First-principles data

When antifluorite Be$_{2}$B (space group Fm$\bar{3}$m, no. 225) is calculated with r²SCAN0, the bulk elastic modulus is 151 GPa. As measured, it has a bulk modulus of 152 GPa (ceramic, contains BeO and BeB2 impurities, some porosity).

We ran vdW-DF3-opt2 on chalcopyrite AgFeSe$_{2}$ and found that its a-axis length is 5.862 Å and its c-axis length is 10.856 Å.

When Mn$_{3}$Al$_{2}$Si$_{3}$O$_{12}$ garnet is calculated with r²SCAN+rVV10, the a-axis length is 11.580 Å. Experiment gives it a = 11.615 Å (261 K, diffraction).

When RbTiO(AsO$_{4}$) (space group Pna2$_{1}$, no. 33) is calculated with HSE06 hybrid DFT (remark: of the electrons alone, at long wavelengths), the refractive index is 1.80 and the birefringence magnitude is 0.0755. Experimentally, it has a refractive index of 1.9279 (single crystal, at 587.56 nm, greatest principal value, 293 K) and a size of the birefringence of 0.0782 (at 1064 nm).

We ran DFT-LDA on Cs$_{3}$Nb$_{2}$AsSe$_{11}$ (space group Cc, no. 9) and found that its enthalpy of formation is -0.76 eV atom⁻¹.

We ran DD-RSH-CAM with spin-orbit coupling on alpha-MoO$_{3}$ (structure relaxed with r2SCAN+rVV10) and found that its calculated minimum direct band gap is 5.21 eV. In experiments on MoO3 (orthorhombic alpha-MoO3, Pnma), the smallest direct gap is 3.2 eV (nanostructure, diffuse reflectance spectroscopy).

When diopside (CaMgSi$_{2}$O$_{6}$) (space group C2/c, no. 15) is calculated with B3LYP, the a-axis length is 9.860 Å, the length of lattice vector b is 9.003 Å, the c-axis length is 5.315 Å and the unit cell parameter beta is 106.58 degrees. As measured, CaMgSi2O6 (C2/c) has a = 9.752, b = 8.926, c = 5.248 Å (powder XRD, on the paper's own axes).

We ran LAK on dhcp La (space group P6$_{3}$/mmc, no. 194) and found that its average volume per atom is 42.9 A^3/atom. When it is measured, the volume is 37.42 Å³/atom (diffraction).

When GdC$_{2}$ (space group I4/mmm, no. 139) is calculated with vdW-DF2, the a-axis length is 3.852 Å and the c-axis length is 6.384 Å. When it is measured, a = 3.72, c = 6.27 Å (CaC2 type).

When Sr$_{4}$V$_{2}$O$_{4}$(Se$_{2}$O$_{5}$)(SeO$_{3}$)$_{4}$ (space group Fdd2, no. 43) is calculated with rev-vdW-DF2, the a-axis length is 12.181 Å, the length of lattice vector b is 25.122 Å and the c-axis length is 12.795 Å. When it is measured, a = 12.158, b = 25.161, c = 12.859 Å (296 K, diffraction, on the paper's own axes).

When schafarzikite (FeSb$_{2}$O$_{4}$) is calculated with vdW-DF2 (remark: in its own antiferromagnetic order), the net magnetic moment μ is 0.00 μB/atom.

We ran MS2 on fluorite-type AuGa$_{2}$ and found that its stiffness matrix element C33 is 107 GPa, its stiffness matrix element C44 is 26.6 GPa and its stiffness matrix element C66 is 26.6 GPa.

We ran DFT (PBEsol) on NiPS$_{3}$ (space group C2/m, no. 12) and found that its average volume per atom is 18.1 A^3/atom.

We ran r²SCAN+D3 on Mo and found that its isotropic shear modulus is 132 GPa, its effective isotropic Young modulus Y is 342 GPa, its polycrystalline Poisson's ratio ν is 0.298, its stiffness matrix element C11 is 509 GPa, its stiffness matrix element C12 is 168 GPa and its stiffness matrix element C13 is 168 GPa. In the lab, it shows a shear modulus of 116 GPa (bcc), a Young's modulus of 329 GPa (wire), a Poisson's ratio of 0.31 (polycrystal, 295 K), a C11 of 460 GPa (single crystal, 293 K, ultrasonic) and a C12 of 176 GPa (single crystal, 293 K, ultrasonic).

We ran DFT (PBEsol) on cubic Cs$_{2}$AgBiCl$_{6}$ and found that its enthalpy of formation is -1.39 eV atom⁻¹.

When BaIn$_{2}$O$_{4}$ (space group P2$_{1}$/c, no. 14) (geometry optimized with r2SCAN) is calculated with G0W0 from HSE06, the calculated E$_{g}$ is 3.49 eV. As measured, it has a band gap of 2.8 eV (monoclinic, powder, diffuse reflectance).